| Compound | Space group | Method | Result | observed |
|---|---|---|---|---|
| LiPrTiO₄ | #129 | DFT (r2SCAN) | mass per unit volume 5.10 g/cc; energy relative to competing phases 11 meV per atom | - |
| KNaAg₂O₄ | #59 | DFT (r2SCAN) | volume 16.3 Å³/atom | - |
| Cs₂CeAt₆ | #12 | hybrid DFT (HSE06) | theoretical electronic band gap 1.49 eV | - |
| CeVGe3 | P63/mmc | DFT (r2SCAN) | E_form -0.58 eV/atom | - |
| Cs₇GdO₄S | #146 | DFT (PBE) | E_form -1.43 eV/atom | - |
| calcium hexaboride | #221 | DFT (PBE) | volume 10.2 Å³/atom | volume = 10.17 Å³/atom (diffraction) |
| Pb₄NdTe₅ | #166 | r2SCAN+rVV10 | volume 34.5 Å³/atom | - |
| Na₄NiOF₄ | #160 | r2SCAN+U | E_form -2.55 eV/atom | - |
| Mg₂Mn₃Pt₅ | #83 | DFT (r2SCAN) | mass per unit volume 13.13 g/cc; cohesive energy 4.96 eV/atom; N(EF) 0.203 per eV per atom | - |
| Na3BiO3 | I-43m | DFT (r2SCAN) | volume 15.8 Å³/atom | - |
| KCr₃O₈ | #12 | DFT (PBE) | magnetic moment 0.00 μB per atom | - |
| YAlF₆ | #225 | G0W0 from r2SCAN, before the exciton | one-shot GW bandgap before subtracting the exciton binding energy 12.17 eV | - |
| Ti₄MoAl₅ | #83 | DFT (r2SCAN) | theoretical electronic band gap 0.00 eV | - |
| TbMgPd | #189 | DFT (PBE) | volume 22.0 Å³/atom | - |
| Ba4InNbO8 | P4/nmm | DFT (r2SCAN) | mass per unit volume 6.33 g/cc; energy relative to competing phases 22 meV per atom; cohesive energy 5.71 eV/atom | - |
| NbO2I | Pnma | DFT (r2SCAN) | volume 20.0 Å³/atom | - |
| MgFeGa₂ | #62 | DFT (r2SCAN) | volume 15.8 Å³/atom | - |
| NiFe(PO4)F | C2/c | PBE+U | volume 11.9 Å³/atom | - |
| EuIrGaSn | Amm2 | DFT-LDA | mass per unit volume 10.97 g/cc; N(EF) 1.01 per eV per atom | - |
| Na₂CdS₂ | #60 | r2SCAN+rVV10 | volume 23.4 Å³/atom | - |
| AgPbCl₃ | #161 | r2SCAN+rVV10 | mass per unit volume 5.17 g/cc; energy relative to competing phases 51 meV per atom; cohesive energy 3.14 eV/atom | - |
| La₃Pt₄Ge₄ | #115 | DFT (r2SCAN) | E_form -1.09 eV/atom | - |
| Ba₂ThHfO₆ | #148 | DFT (r2SCAN) | magnetic moment 0.00 μB per atom | - |
| tetragonal potassium hexafluoroantimonate | #132 | hybrid DFT (HSE06) | theoretical electronic band gap 7.72 eV | - |
| GdTa₄C₅ | #166 | DFT (r2SCAN) | maximum atomic magnetic moment μ_max 6.92 μ_B; μ0M 0.68 T; magnitude of the spin polarisation P at the Fermi energy 3 %; ferromagnetic stabilization energy relative to the lowest competing magnetic order 6 meV per magnetic atom | - |
| (H3O)2Sr(SO4)2 | P-3 | an optimally tuned hybrid (PBE-based, with a spin-orbit correction) | theoretical Eg^dir − Eg (optimally tuned hybrid) 0.00 eV | - |
| EuBi(BO3)2 | R-3 | DFT (r2SCAN) | volume 12.9 Å³/atom | - |
| L12 Fe3Pt | Pm-3m | DFT (r2SCAN) | mass per unit volume 11.46 g/cc; energy relative to competing phases 52 meV per atom; cohesive energy 5.07 eV/atom; N(EF) 0.93 per eV per atom | - |
| Ca4LaO(BO3)3 | Cm | DFT (PBE) | mass per unit volume 3.43 g/cc; energy relative to competing phases -15 meV per atom; cohesive energy 6.42 eV/atom | - |
| CuSc₂S₃Cl | #166 | r2SCAN+D3 | mass per unit volume 3.32 g/cc; energy relative to competing phases 49 meV per atom | - |
| Ca₃Al₂As₄ | #15 | hybrid DFT (HSE06) | theoretical electronic band gap 1.70 eV | - |
| CsLi2Ga2Sn2 | R-3m | DFT (r2SCAN) | volume 26.3 Å³/atom | - |